Simulation summary

zircon-type cerium orthovanadate by PBE0 => a-axis length 7.399 Å, unit cell dimension c 6.476 Å [experiment: a = 7.398, c = 6.498 Å]
cubic thoria (No. 225) by HSE06+D3 => elastic stiffness c33 395 GPa, elastic stiffness c44 85.3 GPa, elastic stiffness c66 85.3 GPa [experiment: C44 = 79.7 GPa (fluorite, single crystal)]
TaMn2 Laves phase by PBE+D3 => mean atomic volume 12.9 Å3/atom [experiment: volume = 13.26 Å³/atom (diffraction)]
tetragonal thorium oxytelluride (No. 129), on the r2SCAN structure by HISS (remark: it relaxed far from the starting structure) => calculated E_gap 1.74 eV [experiment: optical gap = 1.45 eV (at an unstated temperature, by optical absorption, on a single crystal)]